First-principles data

Crystal  Symmetry  System  lab value  Functional  Volume [Å³/atom]
ZnAgLa  P-6m2  -1% uniaxial deformation along [11-20]  -  RPBE  25
Si2N2O  Cmc21  -  volume = 11.70 Å³/atom (diffraction)  DFT-PBEsol  12
CuRu  P-6m2  -  -  DFT-PBEsol  13
GaAlP2  P3m1  +1.5% uniaxial strain along [0001]  -  GFN1-xTB (tight binding)  22
AlTb3  Pm-3m  +2% uniaxial deformation along [111]  -  DFT-PBE  27
MgPb4Se3Te2  R3m  -  -  DFT-PBE  30
C2Si3  Cm  -  -  non-SCC DFTB (tight binding)  14
MoNb2O6  P42/mnm  -  -  DFT-PBEsol  11
SnMgN2  R3m  pressurized to 2.5 GPa  -  DFT-PBE  14
InTl2SbS4  P-42c  -  -  DFT-PBE  30
Al5InN6  R3  -  -  DFT-PBEsol  11
B2 InTe  -  -  InTe (Fm-3m): volume = 29.22 Å³/atom (diffraction)  DFT-r2SCAN  29
SnGeSe2  P4/mmm  -  -  DFT-r2SCAN  25
Ga2InP2As  Imm2  -2.4% uniaxial deformation along [100]  -  GFN1-xTB (tight binding)  23
NbTiSr2O6  P4/mmm  +1.6% (100) biaxial strain  -  DFT-PBE  13
NiSi2  Fm-3m  -  volume = 13.17 Å³/atom (diffraction)  PET-MAD-S 1.6 (machine-learned potential)  13
SnSi4CGe4  R3m  -  -  DFT-r2SCAN  20
KHF2  I4/mcm  +0.75% uniaxial deformation along [100]  unstrained KHF2 (I4/mcm): volume = 13.68 Å³/atom (diffraction)  DFT (LDA)  12
Sn2PdAu  P-31m  -  -  DFT-PBE  22
AgYSeTe  R3m  -  -  PET-OMat-S+D3(BJ) (machine-learned potential)  26
Hg2PI  R3m  -  -  DFT-PBEsol  31
Pb4SSeTe2  Pmm2  +0.8% biaxial strain in the (010) plane  -  DFT-PBEsol  31
InAlSb2  Amm2  -  -  DFT-r2SCAN  27
WO3  Pm-3m  -1% (001) biaxial strain  unstrained WO3 (P21/c): volume = 13.24 Å³/atom (diffraction)  rSCAN  14